Simulation summary

## sodium lithium nitride NaLi2N (#119)
MACE-MPA-0 (machine-learned potential) results
remark: without LO-TO splitting
highest optical phonon frequency at Γ: 693 1/cm

## BiGaO2S (P4mm)
rVV10 results
remark: without LO-TO splitting
highest optical phonon frequency at Γ: 481 1/cm

## IrPt2Cu intermetallic (#47)
SevenNet-0 (machine-learned potential) results
remark: doubtful: it relaxed to a cell whose proportions differ from the given one's by over 8%; without LO-TO splitting
highest optical phonon frequency at Γ: 174 1/cm

## L10 FeNi (#123), +1.5% biaxial strain in the (110) plane
DFT-r2SCAN results
remark: without LO-TO splitting
highest optical phonon frequency at Γ: 299 1/cm

## magnesium metasilicate (#11)
rVV10 results
remark: without LO-TO splitting
highest optical phonon frequency at Γ: 988 1/cm
measured: MgSiO3 (R-3): highest zone-centre phonon = 802 cm⁻¹ (powder, 293 K, Raman spectroscopy)

## FeC2N2S2 (#12), -1.5% uniaxial strain along [100]
rVV10 results
remark: not the ground state; without LO-TO splitting
highest optical phonon frequency at Γ: 2052 1/cm

## TiV2 intermetallic (#227)
DFT-HSE06 results
remark: without LO-TO splitting
highest optical phonon frequency at Γ: 236 1/cm

## ReTaHf2S4Se4 (#12)
rVV10 results
remark: without LO-TO splitting
highest optical phonon frequency at Γ: 320 1/cm